Hg2 S7 Zn5 [I4̄m2, #119], (001) biaxial strain, ε = -2% / DD-PBE0 / computed lowest direct band-gap energy E_dir: 1.727 eV
L12 FePd₃ / HSE06 hybrid DFT / formation energy: -0.35 eV/atom; vs observed: formation enthalpy = -63.99 kJ/mol (high-temperature direct synthesis calorimetry)
Fe1 Lu1 Si1 [P6̄2m, #189] / GGA-PBEsol / magnetization M: 0.53 μB per atom
Sb1 Sc4 Sn1 Te2 [P2/m, #10] / r2SCAN meta-GGA / theoretical density: 5.467 g/cm³ / average nearest-neighbor distance ⟨d_NN⟩: 2.914 Å / a: 7.215 Å / b: 4.162 Å / unit-cell edge length c: 7.244 Å / ∠(a, c) of the conventional cell: 109.4 °
Cr1 O16 P2 Sb6 [C2, #5] / PBE+U / mean atomic volume: 14.2 Å³ per atom
S6 Se2 V1 W3 [P3m1, #156] / r2SCAN+D3(BJ) / a: 3.200 Å / unit-cell edge length c: 24.97 Å / theoretical density: 7.146 g/cm³ / average nearest-neighbor distance ⟨d_NN⟩: 2.412 Å / minimum distance from S to its nearest neighbors: 2.337 Å / longest S bond length in the first coordination shell: 2.412 Å
Br4 Fe1 Na2 [Cmmm, #65], spin-parallel state / HSE06 hybrid DFT / largest on-site spin moment: 3.641 μ_B
TaW3 [Immm], +3% biaxial strain in the (100) plane / r2SCAN meta-GGA / mean atomic volume: 17.0 Å³ per atom
Al1 Ga1 In2 O6 [Cm, #8] / r2SCAN meta-GGA / minimum distance from O to its nearest neighbors: 1.770 Å / longest O bond length in the first coordination shell: 2.181 Å
B2 FeAl, (111) biaxial strain, ε = +1.6% / r2SCAN meta-GGA (remark: doubtful: the cell's symmetry or starting geometry may have kept it from a lower structure) / mean atomic volume: 12.7 Å³ per atom; vs observed: unstrained FeAl (Pm-3m): volume = 12.32 Å³/atom (diffraction)
As1 Te1 U1 [I4/mmm, #139] / LDA (VWN) / magnetization M: 0.63 μB per atom; vs observed: saturation moment per atom = 0.43 μB (magnetization)
C22 F14 [C2/m, #12], external pressure of 2 GPa / r2SCAN+D3(BJ) (remark: without LO-TO splitting) / highest-frequency Γ mode without LO–TO splitting: 2310 cm^-1
TiNi3SiGe [P-6m2], at 2 GPa / HSE06 hybrid DFT / electronic density of states near the Fermi level (within about 0.2 eV): 0.374 states/eV per atom
Sr2BiNbO6 [C2/m], on the lattice of Ba2BiNbO6 / DD-RSH-CAM / computed lowest direct band-gap energy E_dir: 3.884 eV
Ba1 H6 Te1 [C2, #5] / WC / mean atomic volume: 13.4 Å³ per atom
As1 Cl2 F1 [Cm, #8] / PBEsol+D3(BJ) (remark: doubtful) / electron effective mass m*: 1.01 m_0
As1 Co1 Pt1 [P4/nmm, #129] / MACE-MPA-0 (machine-learned potential) (remark: doubtful: the cell is unstable against strain in DFT) / elastic modulus C11: 260.0 GPa / elastic modulus C12: 143.7 GPa / elastic modulus C13: 179.9 GPa / elastic modulus C33: 293.7 GPa / elastic modulus C44: -143.9 GPa
Tl2SnH5F [I4mm] / SevenNet-0 (machine-learned potential) (remark: doubtful: it relaxed to a cell whose proportions differ from the given one's by over 8%) / mean atomic volume: 17.6 Å³ per atom
Gd2Pd6In [P-3m1], -1.5% uniaxial strain along [0001] / r2SCAN meta-GGA (remark: doubtful) / electronic density of states near the Fermi level (within about 0.2 eV): 0.354 states/eV per atom
SrCa3Ir2Ag2N2 [Fmmm] / r2SCAN meta-GGA / mean atomic volume: 20.0 Å³ per atom
As1 C2 Se1 Ti4 [P6̄m2, #187] / MACE-MPA-0 (machine-learned potential) (remark: without LO-TO splitting) / highest-frequency Γ mode without LO–TO splitting: 499 cm^-1
Al3 Co4 Ni1 [P4mm, #99] / GGA-PBEsol / electronic density of states near the Fermi level (within about 0.2 eV): 0.586 states/eV per atom / spin polarization around the Fermi energy: -25.66 % / largest on-site spin moment: 1.757 μ_B
Hf1 S4 V1 [I4̄, #82], FM ordering / HSE06 hybrid DFT / largest on-site spin moment: 1.032 μ_B
Cr2 O5 Sr1 [P2₁/m, #11] / rMS-RPBEl (remark: doubtful: it includes the strain energy of another functional's geometry) / formation energy: -2.03 eV/atom
Cd3 Se4 Sn1 [I4/mmm, #139] / LDA (VWN) / electronic density of states near the Fermi level (within about 0.2 eV): 0.183 states/eV per atom
Ge2 Lu1 O7 Y1 [C2, #5] / MACE-MPA-0 (machine-learned potential) / mean atomic volume: 14.1 Å³ per atom
CuSn2Sb3 [Cm], -1% biaxial strain in the (001) plane / PET-OMat-S (machine-learned potential) / mean atomic volume: 32.2 Å³ per atom
Ge4 Ni4 Pt3 Ru1 [P3m1, #156] / GGA-PBEsol / mean atomic volume: 13.5 Å³ per atom
CsPbBr3 [Cmcm] / DFT-LDA / computed lowest direct band-gap energy E_dir: 2.683 eV
N5 O1 V6 [I4/mmm, #139] / rMS-RPBEl / mean atomic volume: 10.2 Å³ per atom
I2 O1 S1 [P2₁/m, #11] / v2-sregTM / electron effective mass m*: 1.00 m_0
MnPtPdSn [F-43m], at 4 GPa / WC / electronic density of states near the Fermi level (within about 0.2 eV): 0.478 states/eV per atom / average band velocity magnitude at E_F: 6.243 10⁵ m/s / spin polarization around the Fermi energy: -21.09 % / largest on-site spin moment: 3.658 μ_B